Simulation summary

Within an optimally tuned hybrid with spin-orbit coupling, marcasite-type OsP2 in Pnnm (on the r2SCAN structure) is found to have a calculated E_g of 1.06 eV. In experiments on OsP2 (Pnnm), the band gap is 1.13 eV (powder, 298 K, diffuse reflectance).